We ran MACE-MPA-0 (machine-learned potential) on CdMg3STe3 in Pmm2 and found that its incompressibility is 39 GPa.

When a sheet of Hf6Se10TeS is calculated with PBE, the electron affinity is 4.97 eV.

When AlRu (Pm-3m) is measured, the band gap is 0 eV (metallic, no gap). We ran RPBE on B2 AlRu and found that its computed VBM–CBM gap is 0.00 eV.

We ran r2SCAN on a bismuth substitutional on tin (Bi_Sn) in CdSnP2 in R3m (1 in 7) (remark: doubtful) and found that its density of states N(E) averaged over approximately E_F ± 0.4 eV is 0.171 states/eV per atom.

When neutral antisite palladium on the cadmium sublattice (Pd_Cd) in Pd5CdAs in P4/mmm (28-atom cell) is calculated with r2SCAN, the density of states N(E) averaged over approximately E_F ± 0.4 eV is 0.447 states/eV per atom.

We ran PBE on a (10-10)-oriented Mg2Y Laves phase surface (5.2 Å film) and found that its workfunction is 3.30 eV.

We ran PBE+D3(BJ) on a neutral B interstitial in MoAs2 in I4/mmm (27-atom cell) and found that its density of states N(E) averaged over approximately E_F ± 0.4 eV is 0.635 states/eV per atom.

We ran rev-vdW-DF2 on a free-standing 2D crystal of PbBi2Te4 in R3m (2 layers) (remark: doubtful) and found that its workfunction is 5.69 eV.